NbTl₆AsSe₈ (P4̄3m), (001) biaxial strain, ε = -2% / DFT (PBE) / cell volume per atom: 31.5 Å³ per atom
La3Ti2N3O4 (I-4m2), +1% uniaxial strain along [110] / DFT (PBE) / cell volume per atom: 13.5 Å³ per atom
InTlS₂ (R3̄m) / DFT (PBE) / cell volume per atom: 25.3 Å³ per atom; vs measured: volume 23.39 Å³/atom (diffraction)
Ge / DFT (PBE) / cell volume per atom: 24.7 Å³ per atom; vs measured: volume 22.63 Å³/atom (298 K, diffraction)
Fe6Ga2C (P4/mmm), -3.6% biaxial strain in the (100) plane / PET-OMat-S (machine-learned potential) / cell volume per atom: 10.7 Å³ per atom
Fe₃Ni₂Pt (P3m1) / PET-OMat-S (machine-learned potential) / cell volume per atom: 12.3 Å³ per atom
ordered Sn₀.₂₅Si₀.₇₅O₂ (P2/m), ordered variant in P2/m / SevenNet-0+D3(BJ) (machine-learned potential) / cell volume per atom: 9.0 Å³ per atom
Ba₃PBi (P6₃/mmc) / DFT (PBE) / cell volume per atom: 42.7 Å³ per atom
Heusler Fe₂MnSi / DFT (PBEsol) / cell volume per atom: 10.5 Å³ per atom; vs measured: volume 10.92 Å³/atom (diffraction)
Mo₂WS₆ (Cm), uniaxial strain ∥ [010]: +0.75% / optB88-vdW / cell volume per atom: 18.5 Å³ per atom
MgScAlO4 (R3m) / rigid-ion Morse (force field) / cell volume per atom: 10.8 Å³ per atom
TaW2 (Fmmm), +1.2% uniaxial strain along [001] / DFT (PBEsol) / cell volume per atom: 16.3 Å³ per atom
Ga3PAs2 (Cm), Cm order / r2SCAN meta-GGA / cell volume per atom: 21.9 Å³ per atom
VTi₃Si₄ (Pmmm) / DFT-LDA / cell volume per atom: 13.5 Å³ per atom
wurtzite CdTe (P63mc) / DFT-LDA / cell volume per atom: 32.6 Å³ per atom; vs measured: CdTe (F-43m): volume 34.01 Å³/atom (diffraction)
ReV₃S₈ (P6̄m2), at 1.5 GPa / PBE+D3(BJ) / cell volume per atom: 16.0 Å³ per atom